First-principles data

Au₂F₅ [C2/c]
functional: r²SCAN
net magnetic moment μ: 0.00 μ_B/atom

Y5AgS8 [I-4]
functional: r²SCAN
cell volume per atom: 20.8 Å³ per atom

V5Si [Cmmm]
functional: r²SCAN
reflectance at 450 nm: 55 %
reflectance at 550 nm: 52 %
reflectance at 633 nm: 53 %
reflectance at 650 nm: 53 %

C₄H₁₂F₃FeN₂O₄S [P1̄]
functional: r²SCAN+rVV10
cell volume per atom: 8.3 Å³ per atom
experiment: volume = 8.73 Å³/atom (293 K, diffraction)